compound  symmetry  method  result  lab value
La3Ga3Al8  Immm, #71  r2SCAN meta-GGA  single-crystal elastic constant C44 58.6 GPa; single-crystal elastic constant C55 50.6 GPa; single-crystal elastic constant C66 60.6 GPa  -
Yb2ScSbO6  P2_1/c, #14  r2SCAN meta-GGA  energy width ΔE of the hyperbolic window 0.00 eV; mean imaginary part of the interband dielectric function from 800 to 2500 nm 4.9  -
paracelsian (barium aluminosilicate)  -  r2SCAN meta-GGA  V/N 14 A^3/atom  volume 14.35 Å³/atom (diffraction)
YIr3Al2  P6/mmm, #191  r2SCAN meta-GGA  calculated band gap 0.0 eV  -
Ba2AuAl6Si4  R-3m, #166  r2SCAN meta-GGA  bulk resistivity times mean free path along the axis where the product is largest 106 ×10⁻¹⁶ Ω m²  -
Rb2PbCl2F4  I4/mmm  r²SCAN+rVV10  occupation n_4p per Rb atom 6.0; VBM-referenced center of mass of the occupied Rb 4p partial DOS -7.06 eV; occupation n_6s per Pb atom 1.0; VBM-referenced center of mass of the occupied Pb 6s partial DOS -6.08 eV; occupation n_6p per Pb atom 0.8; VBM-referenced center of mass of the occupied Pb 6p partial DOS -2.59 eV  -
211 MAX phase Zr2AlC  -  r2SCAN meta-GGA  bulk elastic modulus 132 GPa  -
Sr2CoPN  P2_1/m, #11  HSE06 hybrid DFT  calculated smallest valence-to-conduction band separation at the same k-point 2.07 eV  -
NaPb2NpBr8  P2/m, #10  r²SCAN+U  onset of opposite-spin states below the top of the valence band 0.82 eV; width of the fully spin-polarized energy window above the CBM 0.15 eV  -
Ba2SrCaCu  P4/mmm, #123  r2SCAN meta-GGA  Sr quadrupolar coupling magnitude 1.42 MHz; Sr NQR frequency ν_NQR (highest line) 0.237 MHz; EFG tensor eigenvalue Vzz for Ca -3.31 ×10²¹ V/m²; asymmetry parameter η of the Ca EFG tensor 0.00; Ca quadrupolar coupling magnitude 3.26 MHz; Ca NQR frequency ν_NQR (highest line) 0.699 MHz  -
C14H17NO2  P2_1, #4  r²SCAN+rVV10  hole band mass in a direction inclined at 2° to [001] 2.5 m_e; mh* (∥ b) 12 m_e; hole effective mass at 2° from the normal to the bc plane 45 m_e  -
Mg5Rh6Zn  Immm, #71  r2SCAN meta-GGA  EFG tensor eigenvalue Vzz for Zn -0.17 ×10²¹ V/m²; asymmetry parameter η of the Zn EFG tensor 0.81; Zn quadrupolar coupling magnitude 0.491 MHz; Zn NQR frequency ν_NQR (highest line) 0.134 MHz  -
BaTi4S8  R-3m, #166  HSE06 hybrid DFT  calculated band gap 0.0 eV  -
BaIr2GaAs  I4mm, #107  r2SCAN meta-GGA  real part of the dielectric constant at a wavelength of 633 nm 3.4; imaginary dielectric function ε2(633 nm) 14  -
Ba8Bi4O3  I4/mmm, #139  r²SCAN+rVV10  real part of the dielectric constant at a wavelength of 633 nm 7.2; imaginary dielectric function ε2(633 nm) 1.3  -
Hf2GeSb  R3m, #160  r2SCAN meta-GGA  wavelength of the reflectance dip 460 nm; reflectance at the dip 43 %  -
Ba4PdAu2  C2/m, #12  r2SCAN meta-GGA  unscreened Drude plasma energy 2.31 eV; minimum unscreened plasma energy over polarizations 2.08 eV; energy of the lowest-lying plasmon 7.00 eV; localised surface plasmon Q factor (−ε1/ε2) for 633 nm light 0.52; percentage of solar radiation absorbed by an opaque slab 50 %; visible light transmission (VLT) through a 10 nm film 55 %  -
Cs2KMn2Cl7  I4/mmm  r²SCAN+U+rVV10  E(VB) − E(VB−1) in the spin channel of the valence-band maximum 0.00 eV  -
ZnSb2O3Br2  P-1  r²SCAN+rVV10  V/N 21 A^3/atom  -
TlPb2AcBr8  P2/m, #10  r²SCAN+rVV10  mean Bader basin volume V_Bader of Tl 32.0 Å³; mean Bader basin volume V_Bader of Pb 26.0 Å³; mean Bader basin volume V_Bader of Ac 25.8 Å³; mean Bader basin volume V_Bader of Br 42.2 Å³  -
Sc6AuZn3  P2_1/m, #11  r2SCAN meta-GGA  mean Bader basin volume V_Bader of Sc 13.2 Å³; mean Bader basin volume V_Bader of Au 35.8 Å³; mean Bader basin volume V_Bader of Zn 28.6 Å³  -
La2Pd5Sn3  Ibam  r2SCAN meta-GGA  ΔEf -0.8 eV per atom  -
Y2Sc3Pt4  P2_1/c, #14  r2SCAN meta-GGA  EFG tensor eigenvalue Vzz for Y -2.10 ×10²¹ V/m²; asymmetry parameter η of the Y EFG tensor 0.84  -
LaFe4Al  Cmmm, #65  r2SCAN meta-GGA  PDOS(EF) of lanthanum 5d orbitals per eV per atom of La 0.43; PDOS(EF) of lanthanum 4f orbitals per eV per atom of La 0.063; PDOS(EF) of iron 3d orbitals per eV per atom of Fe 0.59; PDOS(EF) of aluminum 3p orbitals per eV per atom of Al 0.21  -